With PBEsol, we obtain for neutral interstitial phosphorus (P_i) in Cd2 I1 P1 (space group #156) (36-atom cell, from the pure elements) a formation energy E_f of 1.27 eV.
With PBE, we obtain for Al2 Ga2 N3 P1 (110) (space group #42) (4.8 Å film) a mean NN distance of 1.877 angstrom, a slab thickness d between the centres of the outermost atoms of 3.668 angstrom and a shortest interatomic distance d_min of 1.838 angstrom.
Calculations on orthorhombic osmium diboride (100) (8.6 Å film) with PBEsol yield a computed VBM–CBM gap of 0.00 eV. Experimentally, bulk OsB2 (Pmmn) has a band gap of 0 eV (a metal, no gap).
Calculations on the (010) surface of Zr2TiNbN4 (space group C2/m) (4.7 Å film) with PBE yield a work function of 3.25 eV.